| Formula | Space group | Case | Theory | Remark | Result | experiment |
|---|---|---|---|---|---|---|
| Cr₂AsBr₂I | Pmm2 | - | DFT (LDA) | without LO-TO splitting | highest-frequency Γ mode without LO–TO splitting 267 cm^-1 | - |
| 1T-TiS₂ | - | +1% biaxial strain in the (0001) plane | rev-vdW-DF2 | - | ΔE vs. the undeformed cell 1.501 meV/atom; direction-averaged in-plane stress σ_ip (positive for tension) 1.450 GPa | - |
| Mn₂Ta | P6₃/mmc | -2% biaxial strain in the (10-10) plane | MACE-MPA-0 (machine-learned potential) | - | ΔE vs. the undeformed cell 9.197 meV/atom; direction-averaged in-plane stress σ_ip (positive for tension) -5.880 GPa | - |
| Sc2Se3 | Pnma | +2% biaxial strain in the (100) plane | DFT (r2SCAN) | - | lattice parameter a 10.44 Å; unit-cell parameter b 3.862 Å; c-axis lattice parameter 10.85 Å; density ρ 4.967 g/cm³; average nearest-neighbor distance ⟨d_NN⟩ 2.764 Å; minimum first-shell distance around Sc 2.737 Å | unstrained Sc2Se3 (Sc2S3 type, orthorhombic, Fddd): density = 4.55 g/cm³ (298 K) |
| ZrNbSi₂O₈ | I4̄m2 | -1.5% biaxial strain in the (110) plane | DFT-PBE | doubtful | D(E) averaged from about 0.4 eV below to about 0.4 eV above E_F 0.226 states/eV per atom | - |
| ZrHfSi₂O₈ | I4̄m2 | +1% uniaxial strain along [001] | optB86b-vdW | - | calculated minimum direct band gap 5.006 eV | - |
| B2 PdLi | - | - | DFT-PBEsol | - | atomic volume 12.9 A^3/atom | volume = 13.19 Å³/atom (diffraction) |
| Be₃HgCdSe₅ | Imm2 | - | DFT-PBE | - | calculated E_g 1.16 eV | - |
| Ga4As3Sb | Cm | - | DFT-PBEsol | - | lattice parameter a 15.16 Å; unit-cell parameter b 4.075 Å; c-axis lattice parameter 7.049 Å; density ρ 5.385 g/cm³; average nearest-neighbor distance ⟨d_NN⟩ 2.476 Å; interaxial angle β in the conventional cell 117.7 deg | - |
| MgZnO2 | P3m1 | - | SCAN | doubtful: it includes the strain energy of another functional's geometry | energy relative to the Cm phase 0.84 meV/atom | - |
| TiHfPb₂O₆ | P4mm | -1% biaxial strain in the (001) plane | SCAN | - | atomic volume 13.3 A^3/atom | - |
| Cd₃SSeTe | P3m1 | - | Stillinger-Weber (force field) | - | single-crystal elastic constant C44 26.46 GPa; VRH Poisson's ratio 0.268; aggregate compressional wave velocity V_P 3.947 km s⁻¹; speed of sound (shear waves, polycrystal) 2.222 km s⁻¹; Debye temperature from elastic constants 240.6 K | - |
| V₂HgAg₂O₇ | P4̄2₁m | - | PBE+U | - | largest local spin magnetic moment μ_spin 0.000 μ_B | - |
| PbCdO₂ | - | free-standing 2D crystal, -2% biaxial strain in its plane | MS2 | doubtful | conduction band minimum below the vacuum level 2.59 eV | - |
| TiSiO₄ | Cmmm | - | DFT-PBE | without LO-TO splitting | highest-frequency Γ mode without LO–TO splitting 833 cm^-1 | - |
| rock-salt CdSe | - | started as Pmmn | DFT (LDA) | - | atomic volume 21.4 A^3/atom | CdSe (P63mc): volume = 28.05 Å³/atom (diffraction) |
| TaCu₃Se₃S | R3m | - | PET-OMat-S (machine-learned potential) | - | E_f -0.55 eV atom⁻¹ | - |
| AuCuSb2 | P-3m1 | - | DFT-PBE | - | atomic volume 22.0 A^3/atom | - |
| TiCa₃CAs₂ | P6̄m2 | - | MACE-MPA-0 (machine-learned potential) | - | atomic volume 22.9 A^3/atom | - |
| CuO | P4₂/mmc | -2% uniaxial strain along [100] | DFT-PBEsol | - | atomic volume 10.6 A^3/atom | unstrained CuO (C2/c): volume = 10.13 Å³/atom (diffraction) |
| In₂GeSiO₇ | Cm | -2% biaxial strain in the (001) plane | DFT-PBEsol | - | hole effective mass m_h* harmonically averaged over directions 1.776 m₀; ΔE vs. the undeformed cell 5.593 meV/atom; direction-averaged in-plane stress σ_ip (positive for tension) -3.597 GPa | - |
| AlGaIn₂O₆ | R3 | - | PBE+D3 | - | calculated minimum direct band gap 2.042 eV | - |
| InScSe₃ | - | free-standing 2D crystal | hybrid DFT (HSE06) | doubtful | conduction band minimum below the vacuum level 3.82 eV | - |
| GaIn₂PAs₂ | Cm | +1% biaxial strain in the (001) plane | SevenNet-l3i5 (machine-learned potential) | without LO-TO splitting | highest-frequency Γ mode without LO–TO splitting 324 cm^-1 | - |
| AlInPAs | R3m | - | DFT-PBE | - | E_f -0.36 eV atom⁻¹ | - |
| Sn₂ZnCdO₆ | R3 | - | SevenNet-l3i5 (machine-learned potential) | without LO-TO splitting | highest-frequency Γ mode without LO–TO splitting 581 cm^-1 | - |
| Cd₆Au₄Rb | P6̄m2 | - | PET-OMat-S (machine-learned potential) | - | incompressibility 51 GPa | - |
| GeSb₂Se₄ | - | free-standing 2D crystal | PBE0@PBE | doubtful | conduction band minimum below the vacuum level 4.41 eV | - |
| SrCaTiSnO6 | Pmmm | - | DFT-PBEsol | - | density ρ 5.233 g/cm³; average nearest-neighbor distance ⟨d_NN⟩ 2.116 Å; lattice parameter a 3.968 Å; unit-cell parameter b 5.579 Å; c-axis lattice parameter 5.594 Å; mean distance d_avg of the 12 nearest atoms from the Ca site 2.790 Å | - |
| SnHfO₄ | Cmmm | - | DFT-PBE | - | incompressibility 180 GPa | - |
| chalcopyrite MgSiAs₂ | - | - | DFT-PBE | - | atomic volume 24.1 A^3/atom | - |
| wurtzite CdS | P6₃mc | - | DFT-PBE | - | density ρ 4.594 g/cm³; average nearest-neighbor distance ⟨d_NN⟩ 2.568 Å; lattice parameter a 4.200 Å; c-axis lattice parameter 6.836 Å; mean distance d_avg of the 4 nearest atoms from the Cd site 2.569 Å | density = 4.8 g/cm³ (greenockite, specific gravity of mineral), a = 4.135, c = 6.749 Å (wurtzite, from (10-10) surface unit mesh, LEED intensity analysis) |